Computed values

Task: estimate the PBEsol result for Ba₃SrRu₂O₉ (barium strontium ruthenium oxide) (P-3m1).
Answer: theoretical band gap 0.00 eV

Task: estimate the PBEsol result for SnZn3O4 (P3m1).
Answer: formation energy -1.32 eV/atom

Q: What does PBE give for α-CdO₄S (+3% biaxial strain in the (100) plane) (remark: doubtful)?
A: The hole mass (harmonic mean over directions) is 6.121 m_e.

Q: What does GW (G0W0 from PBEsol) give for Sn3PtS8 (R-3m) (+0.8% biaxial strain in the (0001) plane)?
A: The theoretical smallest direct gap is 1.740 eV.

Task: estimate the PET-MAD-S 1.6 (machine-learned potential) result for ordered Mg₀.₅Hg₀.₅Se (P6₃mc).
Answer: formation energy -0.85 eV/atom

Q: What does r2SCAN give for rutile O₂Sn (remark: doubtful: it includes the strain energy of another functional's geometry)?
A: The formation energy is -1.89 eV/atom.
Experimentally, it has a formation enthalpy of -580.2 kJ/mol.

Task: estimate the LDA result for h-BN (P6₃/mmc) (+1.5% biaxial strain in the (0001) plane).
Answer: volume 8.9 Å³/atom
Experiment gives unstrained BN (P63/mmc) a volume of 9.04 Å³/atom (diffraction).

Q: What does LDA give for HfZrVN3 (P-3m1) (P-3m1 order with 0% unlike pairs)?
A: The density of states within about 0.4 eV of the Fermi level is 0.508 states/eV per atom.

Task: estimate the HSE06@PBE result for LaLuAl₂O₆ (lanthanum lutetium aluminum oxide) (R32) (+2.4% biaxial strain in the (0001) plane).
Answer: theoretical smallest direct gap 6.896 eV

Task: estimate the PBE result for intermetallic NbAg (P4/mmm) (-3% biaxial strain in the (001) plane).
Answer: density of states within about 0.2 eV of the Fermi level 0.776 states/eV per atom and mean Fermi velocity 6.079 10⁵ m/s

Task: estimate the PBEsol result for InMo₆Se₈ Chevrel phase (+1% biaxial strain in the (0001) plane).
Answer: strain normal to the (0001) plane -0.606 %

Q: What does r2SCAN give for ordered Hf₀.₇₅Ti₀.₂₅N (Cmmm)?
A: The lattice constant a is 6.292 Å, the lattice constant b is 8.916 Å, the lattice constant c is 3.159 Å, the density is 11.98 g/cm³, the mean distance to the nearest neighbour is 2.225 Å and the shortest distance from Hf to its first shell of neighbours is 2.229 Å.

Task: estimate the PBE result for intermetallic Mo₄Re (C2/m) (-0.5% biaxial strain in the (001) plane).
Answer: theoretical band gap 0.00 eV

Task: estimate the PBEsol result for intermetallic Ag₃CuNi₂Sn₂ (Pm).
Answer: mean distance from the Ni site to its 12 nearest neighbours 2.796 Å

Task: estimate the HSE06 result for a two-dimensional structure of TiBr₂ (titanium bromide).
Answer: theoretical band gap 0.80 eV

Task: estimate the r2SCAN result for Pt₃Ge (platinum germanide) (Pm-3m) (on the lattice of Pt3Sn).
Answer: mean distance to the nearest neighbour 2.849 Å and mean distance from the Ge site to its 12 nearest neighbours 2.849 Å